Calculated properties

r²SCAN gives CoFePt₂ (P4/mmm) a maximum magnetic moment on an individual atom of 3.28 μB, a magnetization of 1.28 T and a magnitude of the spin polarisation of the Fermi-level density of states of 56 %.
r²SCAN predicts that La₉Ni₅O₁₉ (P4/mmm) has a magnetization M of 0.00 μ_B/atom.
HSE gives KCuHfS3 (Cmcm) a theoretical bandgap energy of 1.69 eV. Experiment gives it a band gap of 1.7 eV (powder, diffuse reflectance).
vdW-DF-cx gives Ta2CTe2 (P-3m1) a magnetization M of 0.00 μ_B/atom.
r2SCAN+rVV10 predicts that Ca₄Nb₆O₁₉ (I23) has a ρ_calc of 4.35 g cm⁻³, an energy relative to competing phases of 135 meV/atom and an E_coh of 6.62 eV per atom.
r²SCAN predicts that Al₈F₄₈Sc₇Ta (P1̄) has a K0 of 24 GPa.
r2SCAN, against HSE06's band edges predicts that the copper interstitial (Cuᵢ) in aluminum tantalate (C2/m) has a donor transition level below the conduction band minimum of 0.95 eV, an acceptor ionization energy ΔEA from the valence band edge of 4.80 eV and a min(ET − EV, EC − ET) for the deepest defect level of 2.02 eV.
r²SCAN predicts that Y3O (R-3c) has a volume per atom of 23.3 Å3/atom.
r²SCAN predicts that Mg₁₇PbS₁₈Se₁₈Zn₁₈(112̄0) surface (P3m1) has a surface energy of 0.49 J/m^2.
r²SCAN predicts that a neutral O vacancy in Y3CuO6 (P-1) has a M_tot(with vacancy) − M_tot(pristine) of 2 μB.
r2SCAN+rVV10 gives Tb2SbSe (Pmmn) a K0 of 76 GPa.
r2SCAN+rVV10 gives Al₁₆Ru₇Sc₆(100) surface (Fm3̄m) a surface energy of 2.11 J/m^2.